{"formula": "NaN3", "sg": "R-3m", "case": "at 5 GPa", "xc": "DFT-LDA", "V/N [Å3/atom]": 11.7}
{"formula": "trigonal zinc silicon nitride", "sg": "No. 156", "case": "at 3 GPa", "xc": "PET-OMAD-S+D3(BJ) (machine-learned potential)", "κ_l,avg (300 K) [W/mK]": 62.71, "lattice thermal conductivity perpendicular to the c axis at 300 K [W/mK]": 70.34, "lattice thermal conductivity parallel to c (300 K) [W/mK]": 47.45, "isotopically pure lattice thermal conductivity κ_pure at 300 K, averaged over x, y and z [W/mK]": 72.91}
{"formula": "A15 trivanadium silicide", "sg": "No. 223", "xc": "GGA-PBEsol", "K_0 [GPa]": 208, "experiment": "bulk modulus 176 GPa (300 K)"}
{"formula": "CaGaSiH", "sg": "P3m1", "xc": "r²SCAN", "formation energy per atom [eV atom⁻¹]": -0.44}
{"formula": "hcp yttrium", "sg": "No. 194", "xc": "r²SCAN", "DOS within ~0.2 eV of E_F [states/eV per atom]": 1.864}
{"formula": "cubic strontium", "sg": "No. 229", "xc": "PET-OMAD-S (machine-learned potential)", "V/N [Å3/atom]": 51.1, "experiment": "Sr (Fm-3m): volume 56.32 Å³/atom (diffraction)"}
{"formula": "half-Heusler ZrCoSb", "xc": "HSEsol", "calculated energy band gap [eV]": 1.62}
{"formula": "cubic NbW", "sg": "No. 221", "xc": "revPBE", "DOS within ~0.2 eV of E_F [states/eV per atom]": 0.651, "average electron speed at the Fermi level [10⁵ m/s]": 7.480}
{"formula": "ZrSiS", "sg": "P4/nmm", "xc": "PET-OMAD-S (machine-learned potential)", "G_Hill [GPa]": 84.36, "aggregate Young's modulus Y (VRH) [GPa]": 208.2, "second-order elastic constant C11 [GPa]": 240.2, "second-order elastic constant C12 [GPa]": 93.51, "second-order elastic constant C13 [GPa]": 73.87, "second-order elastic constant C33 [GPa]": 216.2}
{"formula": "KAuTe", "sg": "P63/mmc", "xc": "DFT-LDA", "V/N [Å3/atom]": 28.9, "experiment": "volume 30.36 Å³/atom (diffraction)"}
{"formula": "rock-salt calcium monotelluride", "sg": "No. 225", "case": "(111) biaxial strain, ε = -3%", "xc": "GGA-PBEsol", "K_0 [GPa]": 47, "experiment": "unstrained CaTe (NaCl type, Fm-3m): bulk modulus 42 GPa (mean cation polyhedral modulus, equals crystal's by symmetry)"}
{"formula": "cubic rubidium chloride", "sg": "No. 221", "case": "fixed CsCl cell", "xc": "GGA-PBE", "average ε_∞": 2.410, "static refractive index n(0) averaged over directions": 1.552, "double refraction (n_e − n_o)": 0.000, "experiment": "unstrained RbCl (Fm-3m): refractive index 1.549 (at 300 nm); unstrained RbCl (phase not stated): electronic permittivity 2.19 (4 K)"}
{"formula": "hexagonal ZrWGe2", "sg": "No. 187", "xc": "r²SCAN", "ab-plane ρ × λ [10⁻¹⁶ Ω m²]": 9.828, "ρλ figure of merit for c-axis transport [10⁻¹⁶ Ω m²]": 11.27}
{"formula": "B1 strontium monotelluride", "case": "-1% uniaxial deformation along [001]", "xc": "GGA-PBEsol", "V/N [Å3/atom]": 35.9}
{"formula": "trigonal TaHfC2", "sg": "No. 164", "case": "fixed TaNbC2 cell", "xc": "DFT-LDA", "DOS within ~0.2 eV of E_F [states/eV per atom]": 0.288, "average electron speed at the Fermi level [10⁵ m/s]": 5.901}
{"formula": "trigonal Pt2CuAl", "sg": "No. 156", "xc": "PET-OMat-S (machine-learned potential)", "second-order elastic constant C44 [GPa]": 38.97, "Poisson's ratio (Hill)": 0.352, "v_L (polycrystal) [km/s]": 4.253, "transverse wave speed c_T in a polycrystalline solid [km/s]": 2.032, "Debye temperature from elastic wave velocities [K]": 278.9}